First-principles data

Calculations on HfZr$_{3}$Sb$_{2}$As$_{2}$ (P3m1) with HSE06 yield a theoretical band gap E$_{g}$ of 0.00 eV. With PBEsol, we obtain for B$_{5}$AlP$_{5}$As (P3m1) (uniaxially strained by +1.5% along [11$\bar{2}$0]) a theoretical band gap E$_{g}$ of 0.00 eV. With DSH, we obtain for orthorhombic barium indate (uniaxial ε_[010] = +2%, ε$_{⊥}$ = 0) a theoretical band gap E$_{g}$ of 3.06 eV. Experimentally, Ba2In2O5 (Ima2) has an optical gap of 2.94 eV (at an unstated temperature, by diffuse reflectance spectroscopy, on a polycrystal). With r2SCAN, we obtain for Nb$_{2}$MnFeIr$_{2}$Al$_{2}$ (P$\bar{4}$m2) (+0.75% (001) biaxial strain) a theoretical band gap E$_{g}$ of 0.00 eV.